Calculated properties

With DFT-HSE06, we obtain for SrCuSF (P4/nmm) a calculated VBM–CBM gap of 2.89 eV. As measured, SrCuSF (P4/nmm) has a band gap of 3.1 eV.